Crystal	Symmetry	lab value	Method	Remark	Calculated band gap [eV]
PdPS	No. 15	PdPS (Pbcn): band gap = 1.45 eV	HSE	-	1.85
YbCo2Ge2	No. 139	-	r²SCAN	-	0.00
Rb2PdI4	No. 123	-	HSE	-	1.72
K2PtCl6-type Rb2ZrI6	-	-	HSE	-	2.54
Li4OsO6	No. 12	-	HSE	-	2.15
CdI2	No. 166	CdI2 (phase not stated): band gap = 3.1 eV (bulk)	HSE	-	3.23
DyNiPt3Al5	No. 156	-	r²SCAN	4f levels left out	0.00
NaNO2	Imm2	optical gap = 3.14 eV (293 K)	HSE	-	4.40